Calculated properties

| crystal | space group | system | method | remark | result | lab value |
|---|---|---|---|---|---|---|
| MgSn2CoO4 | Pm | - | HSEsol | - | maximum site-projected spin moment 2.386 μB | - |
| germanium-I | - | - | GFN1-xTB (tight binding) | without LO-TO splitting | highest phonon wavenumber at q = 0 (without LO–TO splitting) 228 cm-1 | highest zone-centre phonon = 301 cm⁻¹ (diamond type, Raman scattering) |
| SnPbO2 | P4/nmm, tetragonal | +1.6% biaxial strain in the (001) plane | PBE+D3(BJ) | - | strain energy 3.690 meV/atom; mean in-plane stress σ∥ (positive = tensile) 2.015 GPa | - |
| wurtzite gallium nitride | - | -1% uniaxial strain along [0001] | PET-OMAD-S (machine-learned potential) | - | cell volume per atom 11.3 A^3/atom | unstrained GaN (P63mc): volume = 11.52 Å³/atom (diffraction) |
| rock-salt VN | Fm-3m | - | PET-OMAD-S (machine-learned potential) | - | longitudinal sound velocity vl (polycrystalline) 9.069 km s⁻¹; polycrystalline transverse sound velocity 4.898 km s⁻¹; Debye characteristic temperature from elastic data 799.6 K | Debye temperature = 527 K (NaCl type, 298 K, diffraction, X-ray Debye-Waller factors) |
| Ga2InP3 | Cm, monoclinic | - | PBEsol | - | theoretical min. direct gap 1.054 eV | - |
| Zn3MgS4 | P3m1, trigonal | +0.75% biaxial strain in the (0001) plane | PET-OMat-S (machine-learned potential) | - | cell volume per atom 21.1 A^3/atom | - |
| RuHfSnPbO6 | F-43m, cubic | - | PBEsol | doubtful | magnetic moment per atom 0.20 μ_B/atom | - |